{"formula": "zinc-blende BP", "sg": "F4̄3m", "case": "(110) facet, 8.0 Å thick layer", "xc": "DFT (PBE)", "ionization potential (IP) [eV]": 5.7}
{"formula": "Sb₂Te₃", "sg": "Immm", "xc": "DFT (PBE)", "D(E) averaged from about 0.2 eV below to about 0.2 eV above EF [states/eV per atom]": 0.652}
{"formula": "ordered BSi₆.₅Sn₇.₅", "sg": "P1", "case": "pair in the middle configuration", "xc": "PET-MAD-S 1.6 (machine-learned potential)", "pair interaction energy (negative = attractive) [eV]": -0.119}
{"formula": "TaNbO₅", "sg": "Pmn2₁", "case": "(100) facet, 3.9 Å thick layer", "xc": "DFT (PBE)", "surface energy per unit area [J/m^2]": 0.5}
{"formula": "CoAs₂", "sg": "P2₁/c", "measured": "a = 5.911, b = 5.868, c = 5.959 Å (powder, on the paper's own axes), density = 7.2 g/cm³", "xc": "DFT (PBEsol)", "lattice parameter along the a axis [Å]": 5.854, "unit-cell parameter b [Å]": 5.809, "length of lattice vector c [Å]": 5.912, "theoretical density [g/cm^3]": 7.688, "nearest-neighbor distance averaged over all atoms [Å]": 2.310, "cell angle beta (conventional cell) [°]": 116.2}
{"formula": "half-Heusler MnPtSb", "case": "(110) facet, 6.6 Å thick layer", "xc": "DFT (r2SCAN)", "calculated band gap [eV]": 0.0}
{"formula": "TiC", "sg": "R3̄m", "case": "neutral vacant titanium site, in-plane strain: +3% biaxial, plane: (111), cell size: 32 atoms, μ_C at the C-rich limit", "xc": "DFT (r2SCAN)", "formation enthalpy [eV]": 7.1}
{"formula": "In₂GaP₂As", "sg": "P3m1", "case": "(112̄0) facet, 6.2 Å thick layer", "xc": "DFT (PBEsol)", "calculated band gap [eV]": 0.5}
{"formula": "CoNiSi₂", "sg": "Pmm2", "case": "(110) facet, 8.6 Å thick layer", "xc": "DFT (PBE)", "work function Φ [eV]": 4.8}
{"formula": "Ga₂AlSb₃", "sg": "P3m1", "case": "(112̄0) facet, 4.4 Å thick layer", "xc": "HSE06@PBE", "ionization potential (IP) [eV]": 5.2}
{"formula": "CrFe₂Al", "sg": "Fm3̄m", "case": "(110) facet, 4.0 Å thick layer", "xc": "DFT (PBEsol)", "remark": "doubtful", "net magnetization [μB/atom]": 0.5}
{"formula": "SnSb₂Te₄", "sg": "R3̄m", "case": "free-standing 2D crystal, 1-layer", "xc": "DFT (r2SCAN)", "remark": "doubtful: it includes the strain energy of another functional's geometry", "E_form [eV per atom]": -0.2}
{"formula": "hawleyite (CdS)", "case": "(110) facet, 16.5 Å thick layer", "measured": "CdS (phase not stated): ionisation energy = 6.7 eV (single crystal, (110) face, 1x1 surface)", "xc": "WC", "ionization potential (IP) [eV]": 5.9}
{"formula": "Ti₃W₃Al₂C₄", "sg": "P3̄m1", "xc": "DFT (r2SCAN)", "D(E) averaged from about 0.4 eV below to about 0.4 eV above EF [states/eV per atom]": 0.393}
{"formula": "PdNiGeSi", "sg": "Pmm2", "case": "(110) facet, 4.6 Å thick layer", "xc": "DFT (PBEsol)", "D(E) averaged from about 0.2 eV below to about 0.2 eV above EF [states/eV per atom]": 0.298}
{"formula": "RhCo", "sg": "R3̄m", "case": "(112̄0) facet, 6.5 Å thick layer", "xc": "DFT (r2SCAN)", "work function Φ [eV]": 4.4}
{"formula": "TiGaCl₆", "case": "free-standing 2D crystal", "xc": "DFT (PBE)", "lattice parameter along the a axis [Å]": 6.273, "distance between the outermost atomic planes [Å]": 2.748}
{"formula": "YScTa₂O₈", "sg": "P2", "xc": "DFT (PBEsol)", "E_form [eV per atom]": -3.3}
{"formula": "ordered Ga₀.₂Al₀.₈As", "sg": "I4̄", "case": "(100) facet, 13.5 Å thick layer", "xc": "PBE+D3", "ionization potential (IP) [eV]": 4.9}
{"formula": "ordered Sn₀.₅Ge₀.₅", "sg": "R3̄m", "xc": "PW91", "remark": "doubtful", "D(E) averaged from about 0.2 eV below to about 0.2 eV above EF [states/eV per atom]": 0.045}
{"formula": "In₃GaTeSe₃", "sg": "P3m1", "case": "arsenic-on-selenium substitution (site 1 of 3), substitution level 1/12", "xc": "PET-OMat-S+D3(BJ) (machine-learned potential)", "substitution energy E_sub [eV]": 1.0}
{"formula": "TaWMoP₃", "sg": "Cm", "xc": "vdW-DF-C09", "D(E) averaged from about 0.4 eV below to about 0.4 eV above EF [states/eV per atom]": 0.439}
{"formula": "ordered Sn₀.₅Si₂.₅N₄", "sg": "Pm", "case": "selenium-on-nitrogen substitution (site 6 of 8), substitution level 1/16", "xc": "DFT (PBEsol)", "net μ_spin per cell [μ_B]": 0.989, "largest local magnetic moment (spin contribution) [μ_B]": 0.274}
{"formula": "K₂PtCl₄", "sg": "P4/mmm", "case": "neutral vacant chlorine site, 28-atom supercell", "xc": "DFT (r2SCAN)", "net μ_spin per cell [μ_B]": 1, "largest local magnetic moment (spin contribution) [μ_B]": 0.475}
{"formula": "TiAl2", "case": "(010) film, about 12 Å thick, with Co for the outermost Al", "xc": "DFT (PBE)", "D(E) averaged from about 0.2 eV below to about 0.2 eV above EF [states/eV per atom]": 0.976, "spin polarization near EF [%]": -10.09}
{"formula": "Ruddlesden-Popper Sr2TiO4", "sg": "I4/mmm", "case": "(001) surface, 18.8 Å film", "xc": "DFT (PBEsol)", "surface energy per unit area [J/m^2]": 0.7}
{"formula": "FeCo₂", "case": "thin film exposing the (0001) face, ~12 Å slab cut parallel to {111} of the cubic parent structure, with Pt occupying the outermost Co sites", "xc": "DFT (PBEsol)", "largest local magnetic moment (spin contribution) [μ_B]": 2.621}
{"formula": "ordered Al₁.₅Ga₀.₅O₃", "sg": "Cm", "case": "lead-on-aluminum substitution (site 1 of 3), substitution level 1/9", "measured": "Al1.5Ga0.5O3 (alloy, R-3c): band gap = 7.88 eV (film, XPS energy-loss onset)", "xc": "optB86b-vdW", "calculated largest eigenvalue gap in the neighborhood of the Fermi level [eV]": 2.018, "calculated highest occupied to lowest unoccupied eigenvalue gap [eV]": 0.000}
{"formula": "Ir₂Co₃", "sg": "C2/m", "xc": "DFT (PBEsol)", "calculated band gap [eV]": 0.0}
{"formula": "TaW₂C₃", "sg": "P6̄m2", "case": "(112̄0) facet, 8.8 Å thick layer", "xc": "DFT (r2SCAN)", "remark": "doubtful: it includes the strain energy of another functional's geometry", "surface energy per unit area [J/m^2]": 3.5}
{"formula": "In₂GaAlO₆", "sg": "P6̄m2", "case": "neutral vacant oxygen site (next to 1 Ga and 3 In), 30-atom supercell", "xc": "LAK", "calculated highest occupied to lowest unoccupied eigenvalue gap [eV]": 1.087}
{"formula": "In2AlAsN2", "sg": "Cm", "xc": "DFT (PBE)", "mean atomic volume [Å³/atom]": 17}